According to r2SCAN, LaPtAuIn2 in P4/nmm has an electronic density of states near the Fermi level (within about 0.2 eV) of 0.599 states/eV per atom.
According to HISS, Mn2AlB2 MAB phase has an electronic density of states near the Fermi level (within about 0.2 eV) of 0.223 states/eV per atom, a spin polarisation of the electronic states near the Fermi level of -34.76 % and a maximum site-projected spin moment of 1.031 Bohr magnetons. In the lab, it shows an ordered moment of 0.71 μB (for Mn, 1.6 K, neutron powder diffraction).
According to LDA, VPt2S3Se3 in Cm (lattice fixed to that of SnPt2S3Se3) has an electronic density of states near the Fermi level (within about 0.2 eV) of 0.563 states/eV per atom, a spin polarisation of the electronic states near the Fermi level of 75.86 % and a maximum site-projected spin moment of 1.433 Bohr magnetons.
According to r2SCAN, InGaAsSb in Pmmn (remark: doubtful) has an electronic density of states near the Fermi level (within about 0.2 eV) of 0.310 states/eV per atom.
According to LDA, 1T-PtSe2 (uniaxial strain ∥ [11-20]: +1%, transverse dimensions constant) has an electronic density of states near the Fermi level (within about 0.2 eV) of 0.283 states/eV per atom, a mean Fermi speed of 4.547 10⁵ m/s, a strain energy of 1.190 meV atom⁻¹ and a longitudinal stress in uniaxial tension (+) or compression (−) of 1.885 GPa.
At the HSE06+D3(BJ) level, Ti3STe5 in P3m1 (+2% equibiaxial strain in (0001)) shows an electronic density of states near the Fermi level (within about 0.2 eV) of 0.213 states/eV per atom.
At the PBEsol level, Cd4S2SeTe in R3m shows an electronic density of states near the Fermi level (within about 0.2 eV) of 0.174 states/eV per atom.
At the LDA level, Ba2SnIn in Cm shows an electronic density of states near the Fermi level (within about 0.2 eV) of 0.722 states/eV per atom and a mean Fermi speed of 3.454 10⁵ m/s.
According to PBEsol, CaFe2Si2 in I4/mmm (pressurized to 2 GPa) has an electronic density of states near the Fermi level (within about 0.2 eV) of 0.819 states/eV per atom, a spin polarisation of the electronic states near the Fermi level of -45.54 % and a maximum site-projected spin moment of 0.802 Bohr magnetons.
At the TM level, Ge3Si4C3 in R3m (pressurized to 1.5 GPa) shows an electronic density of states near the Fermi level (within about 0.2 eV) of 0.156 states/eV per atom.
At the MVS level, Ir7Sn in Fm-3m (+0.8% uniaxial deformation along [110]) shows an electronic density of states near the Fermi level (within about 0.2 eV) of 0.653 states/eV per atom.
At the HSE12 level, ZnBiP in P3m1 shows an electronic density of states near the Fermi level (within about 0.2 eV) of 0.290 states/eV per atom and a mean Fermi speed of 9.623 10⁵ m/s.
According to LDA, VMnIrNi in Pmmm (lattice fixed to that of VMnIrRh) (remark: doubtful) has an electronic density of states near the Fermi level (within about 0.2 eV) of 0.938 states/eV per atom, a mean Fermi speed of 2.880 10⁵ m/s, a spin polarisation of the electronic states near the Fermi level of 4.17 % and a maximum site-projected spin moment of 2.077 Bohr magnetons.
According to LDA, TaTe2 in R-3m has an electronic density of states near the Fermi level (within about 0.2 eV) of 0.662 states/eV per atom.
At the revTPSS level, TiCr5In2 in P-4m2 shows an electronic density of states near the Fermi level (within about 0.2 eV) of 0.805 states/eV per atom.
According to HISS, YNiO2 in P4/mmm (lattice fixed to that of LaNiO2) has an electronic density of states near the Fermi level (within about 0.2 eV) of 0.031 states/eV per atom and a spin polarisation of the electronic states near the Fermi level of 71.24 %.
According to PBEsol, LaYNi2Ge4 in Amm2 has an electronic density of states near the Fermi level (within about 0.2 eV) of 0.441 states/eV per atom.
At the r2SCAN level, Ir5Pt in Cmmm shows an electronic density of states near the Fermi level (within about 0.2 eV) of 0.995 states/eV per atom.
According to HSE06, Fe3Pt2 in P63/mmc has an electronic density of states near the Fermi level (within about 0.2 eV) of 0.358 states/eV per atom, a spin polarisation of the electronic states near the Fermi level of -62.17 % and a maximum site-projected spin moment of 3.626 Bohr magnetons.
According to PBEsol, Co2FeAl in Fm-3m (+1.6% equibiaxial strain in (110)) has an electronic density of states near the Fermi level (within about 0.2 eV) of 0.278 states/eV per atom, a mean Fermi speed of 6.056 10⁵ m/s, a spin polarisation of the electronic states near the Fermi level of 54.52 %, a maximum site-projected spin moment of 2.711 Bohr magnetons, a MAE (positive for easy axis) of -0.012 meV atom⁻¹ and a magnetocrystalline anisotropy energy per unit volume (positive values favor an easy axis) of -0.173 MJ/m³. Experimentally, CoFe0.5Al0.5 (Pm-3m) has an ordered moment of 2.68 μB (film, 10 nm, for Fe, 300 K, XMCD sum rules).
According to MS1, beta-W-type Nb3In (-0.75% uniaxial deformation along [110]) has an electronic density of states near the Fermi level (within about 0.2 eV) of 1.428 states/eV per atom.
At the PBEsol+U level, Zr2OF5 in I4/mmm shows an electronic density of states near the Fermi level (within about 0.2 eV) of 0.466 states/eV per atom.
According to HSE06, CuMoFe2Pt4 in P4/mmm (+1.5% (001) biaxial strain, out-of-plane dimension fixed) has an electronic density of states near the Fermi level (within about 0.2 eV) of 0.402 states/eV per atom, a spin polarisation of the electronic states near the Fermi level of -20.95 %, a maximum site-projected spin moment of 3.568 Bohr magnetons, a strain energy of 10.14 meV atom⁻¹ and an average in-plane stress (tensile positive) of 6.981 GPa.
At the HSE06 level, Zr6Ge2N in P-31m shows an electronic density of states near the Fermi level (within about 0.2 eV) of 0.559 states/eV per atom.